First-principles data

According to r2SCAN+SOC, Rh2AgZn3 [P4/mmm] has a formation energy of -0.35 eV/atom.
At the HSE06 hybrid DFT level, the (010) surface of Zn4SSe3 [Cm] (9.8 Å film) shows a calculated band gap of 2.94 eV.
According to MACE-MPA-0 (machine-learned potential), Sn [P4_32_12, No. 96] has a volume of 31.8 Å³/atom. Measurements on Sn (I41/amd) find a volume of 27.05 Å³/atom (diffraction).
At the PET-OMAD-S (machine-learned potential) level, a neutral As vacancy in Ti6AlAs2 [P31m] (27-atom cell, from the pure elements) shows a formation energy of 3.91 eV.
According to HSE06+D3, an isolated sheet of In2S3 [Cm, No. 8] (1L) (remark: doubtful) has an electron affinity of 4.77 eV.
At the rVV10 level, O substituting for N (3-fold site) in W2N3 [P63/mmc] (1 in 24) shows a substitution energy of -3.09 eV.
At the SevenNet-l3i5 (machine-learned potential) level, Cd2Si2Sb3As [C2, No. 5] shows a volume of 29.6 Å³/atom.
At the GAM level, a Lu_Sc center in Sc2HfIn [P4/mmm, No. 123] (1 out of 16) (remark: doubtful: it includes the strain energy of another functional's geometry) shows a substitution energy of 0.26 eV.
According to HSEsol, a (110)-cut slab of Nb4Mo (thickness ≈ 10 Å, indexed as {310} in the underlying cubic cell, Ta substituted for the outermost Nb) has a calculated band gap of 0.00 eV.
According to r2SCAN meta-GGA, a B_C center in Zr3V3C [Fd-3m, No. 227] (1 out of 4) has a density of states within about 0.4 eV of the Fermi level of 1.294 states/eV per atom.
According to r2SCAN+D3(BJ), a neutral V_Ga center (site 1 of 5) in In3Ga5TeSe7 [P3m1, No. 156] (supercell size: 48 atoms) has a calculated widest gap near the Fermi level of 0.594 eV and a calculated gap between filled and empty levels of 0.000 eV.
At the HISS level, SrLaPt2P2 [P-3m1, No. 164] shows a density of states within about 0.2 eV of the Fermi level of 0.165 states/eV per atom.
According to DFT-LDA, a neutral Mg vacancy in MgCdZn2Te4 [I-4] (40-atom cell, from the pure elements) (remark: doubtful: it includes the strain energy of another functional's geometry) has a formation energy of 3.45 eV.
At the HSE06 hybrid DFT level, Y2RhSn (100) [P2_1/m, No. 11] (thickness t = 5.8 Å) shows a calculated band gap of 0.00 eV.
According to HISS, a neutral V_Ge center in BaRu2Ge2 [Fddd, No. 70] (supercell size: 30 atoms) has a density of states within about 0.4 eV of the Fermi level of 0.197 states/eV per atom.
According to DFT (PBEsol), Au3SnBi3 [R-3, No. 148] has a density of states within about 0.4 eV of the Fermi level of 0.466 states/eV per atom, an elastic constant C11 of 25.03 GPa, an elastic constant C12 of 7.92 GPa, an elastic constant C13 of 67.43 GPa, an elastic constant C33 of 90.62 GPa and an elastic constant C44 of 4.77 GPa.